Computed values

r2SCAN+rVV10 run on Ca6MoH12 in R-3 finished: density = 2.43 g/cc, cohesive energy = 2.96 eV per atom, density of states at the Fermi level = 0.105 per eV per atom
PBEsol, harmonic run on La2BiBr2 in R-3m finished: minimum PBEsol ω_opt at Γ (< 0 if imaginary) = 62 cm^-1, highest Γ-point phonon frequency without LO-TO splitting (PBEsol) = 155 cm^-1, lowest phonon frequency at cell-doubling q-points (PBEsol, negative if imaginary) = 8 cm^-1, GGA-PBEsol frequency of the leading phonon instability (negative, 0 if absent) = 0 cm^-1, upper edge of the PBEsol phonon spectrum = 158 cm^-1, centroid of the PBEsol phonon density of states = 92 cm^-1
PBEsol run on InP: InP with 1 Be, 1 Mg and 2 H added, and 2 In removed, structure 96e5bb finished: energy relative to the starting structure = 0.18 eV
PBE run on LiBa2Si3(0001) surface in P6/mmm finished: surface energy per unit area = 0.8 J/m²
optB86b-vdW run on BiBr3 in C2/m finished: magnetization M = 0.0 μB per atom
effective-mass theory with HSE06 parameters and dopant level, in ionisation statistics run on InP:Mg ([Mg] = 1.8×10¹⁴ cm⁻³, ε = −0.165%) finished: temperature of free-carrier freeze-out = 53.4 K
r2SCAN run on rocksalt AmO finished: volume = 16 Å^3/atom
RPBE run on Y2Ru5B4 in Fmmm, (010) surface finished: RPBE activation energy for N2 dissociation from the gas phase = 0.00 eV, activation barrier Ea for N2(ads) dissociation calculated with the RPBE functional = 1.08 eV, RPBE energy of the N2 dissociation transition state relative to the gas-phase molecule and clean surface = -0.13 eV, adsorption energy of intact N2 (RPBE) = -1.21 eV, E_ads(dissociated N2, adjacent fragments, RPBE) = -1.66 eV
r2SCAN+rVV10 run on Li2PbF6 in R-3 finished: maximum eigenvalue of the hole effective-mass tensor = 12.69 mₑ, vertical energy spacing from the valence band edge to the next band below = 0.19 eV, minimum energy separation to the next conduction band for states near the CBM = 5.00 eV, closest approach in energy of the top valence band to the next lower band around the VBM = 0.02 eV
HSE (25% exact exchange in Si, 33% in Ge) defect energies with mass action run on Ge, doped with 10^19.85 cm⁻³ Ga, grown at 900 °C (remark: an upper limit) finished: log10 of the compensating charge density in e/cm³ = 12
HSE (33% exact exchange) defect energies in mass action run on potassium-doped SnSe with a dopant concentration of 10^19.3 cm⁻³, grown at 625 °C and anion share 0.7 finished: log₁₀(p/cm⁻³) = 19.46, log10 of the compensating charge density in e/cm³ = 16.45, log10 of the solid solubility limit in atoms/cm³ = 18.82, supersaturation of the dopant = 0.107 eV
r2SCAN+rVV10 run on KLuS2 in R-3m finished: formation energy per atom = -2.2 eV per atom
r2SCAN run on 1T-ZrS2 in P-3m1 finished: formation energy per atom = -1.8 eV per atom; vs experiment: formation enthalpy -577.4 kJ/mol, or -1.995 eV/atom (hexagonal, 298 K)
HSE06 run on ilmenite-type LiTaO3 in R-3 finished: theoretical smallest valence-to-conduction band separation at the same k-point = 6.12 eV; vs experiment: LiTaO3 (R3c): smallest direct gap 4.9 eV (298 K)
r2SCAN+rVV10 run on Ga4SbAs3 in Pmc21 finished: volume = 24 Å^3/atom
rev-vdW-DF2 run on Te3I in C2/m finished: density = 6.04 g/cc, formation energy with respect to competing phases = 81 meV/atom, density of states at the Fermi level = 0.50 per eV per atom
PBE run on Ba2Y2Rh7 in P-3m1 finished: volume = 22 Å^3/atom
r2SCAN run on Cs2Zn3S4 in Ibam finished: magnetization M = 0.0 μB per atom
r2SCAN run on Ti5(CN2)N5 in Pmmm (remark: the magnetic order is undecided) finished: max. atomic moment = 0.12 μ_B, magnetic polarization J = 0.02 T, spin polarization ratio at the Fermi energy (absolute value) = 11 %, ferromagnetic stabilization energy relative to the lowest competing magnetic order = 3 meV per magnetic atom
r2SCAN run on CaScSi in Pnma, (101) surface finished: surface energy per unit area = 0.9 J/m²
r2SCAN run on CaPdH(0 1 0) surface in Cmcm finished: work function = 2.5 eV
HSE06 run on Zr3Sn8O22 in P-1 finished: theoretical Eg = 4.2 eV
PBE run on Y3In5 in Cmcm finished: formation energy per atom = -0.5 eV per atom
r2SCAN run on NaMg5O5F in P4/mmm finished: formation energy per atom = -2.9 eV per atom
PBEsol run on Si: silicon with 2 B added and 4 Si removed, in charge state −1, structure 34e637 finished: energy relative to the starting structure = -3.22 eV
PBE run on Cs4LiSiO4 in P-4, (110) surface finished: work function = 1.4 eV
r2SCAN run on IrGa in P213, (111) surface finished: surface energy per unit area = 1.9 J/m²
r2SCAN run on Y2O2Te in P-3m1 finished: theoretical smallest valence-to-conduction band separation at the same k-point = 1.26 eV
PBE run on LuRu in Pm-3m finished: density = 12.32 g/cc, formation energy with respect to competing phases = -5 meV/atom, cohesive energy = 5.84 eV per atom, density of states at the Fermi level = 1.09 per eV per atom
r2SCAN run on Zn4B6O13 in I-43m finished: magnetization M = 0.0 μB per atom
PBE run on Ir2P in Fm-3m finished: magnetization M = 0.0 μB per atom
a hybrid's calculation of manganese's light (HSE06 ΔSCF on r2SCAN+U's structure, scaled to measurement) run on CdP2O6 in I-4, ion: Mn2+ finished: Eem(Mn²⁺) = 2.42 eV